chi-WCo3, ε_biax = +3% in the (10-10) plane by r2SCAN -> volume 11.8 Å³/atom; vs measured: unstrained WCo3 (P63/mmc): volume = 11.69 Å³/atom (diffraction)
tetragonal SrSiP (space group P4/nmm) by r2SCAN -> density of states within about 0.2 eV of the Fermi level 0.290 states/eV per atom